DFT results

Task: estimate the GGA-PBE result for Li2TaNbO6 [R-3] (+0.75% uniaxial strain along [0001]).
Answer: calculated band gap 2.8 eV

Task: estimate the GGA-PBEsol result for NiRuGe4 [No. 166] (under biaxial strain of +3% in the (11-20) plane).
Answer: volume 16 Å³ per atom

Q: What does GGA-PBE give for Mn7FeNi8 [Fmmm] (+0.5% uniaxial strain along [100])?
A: The longest distance from Ni to its first shell of neighbours is 3.072 Å and the mean transverse strain is -0.233 %.

Task: estimate the GGA-PBEsol result for wurtzite magnesium telluride.
Answer: calculated band gap 2.4 eV
In experiments on MgTe (P63mc), the band gap is 3.49 eV (β, wurtzite, direct).

Q: What does GGA-PBE give for Zr3HfO8 [No. 1] (under biaxial strain of -4.5% in the (001) plane)?
A: The calculated band gap is 4.0 eV.

Task: estimate the WC result for zirconium mononitride [No. 194] (-1.5% equibiaxial strain in (11-20), other strain components zero).
Answer: density of states within about 0.2 eV of the Fermi level 0.258 states/eV per atom

Task: estimate the B3LYP+D3(BJ)-ATM result for NbBa2ScO6 [No. 123] (under biaxial strain of +3% in the (001) plane).
Answer: calculated band gap 2.1 eV

Task: estimate the GGA-PBEsol result for La5Sb3 [P63/mcm].
Answer: energy of formation -1.0 eV per atom
In the lab, it shows a formation enthalpy of -853.7 kJ/mol (300 K, direct-reaction isoperibol calorimetry).

Task: estimate the MACE-MPA-0+D3(BJ) (machine-learned potential) result for 2H-WSe2 [P63/mmc] (+2% biaxial strain in the (0001) plane).
Answer: lowest optical phonon at the zone centre (negative if imaginary) 20.07 cm⁻¹

Q: What does GGA-PBE give for Co3PtSi4 [R3] (-1% uniaxial strain along [0001])?
A: The lattice constant a is 6.434 Å, the lattice constant c is 7.879 Å, the density is 8.539 g/cm³, the mean distance to the nearest neighbour is 2.356 Å, the shortest distance from Pt to its first shell of neighbours is 2.439 Å and the longest distance from Pt to its first shell of neighbours is 2.809 Å.

Q: What does GGA-PBEsol give for a sheet of TlI (+0.5% biaxial strain in its plane)?
A: The lowest optical phonon at the zone centre (negative if imaginary) is 20.87 cm⁻¹.

Task: estimate the GGA-PBE result for V2ScN2Br [No. 187].
Answer: calculated band gap 0.0 eV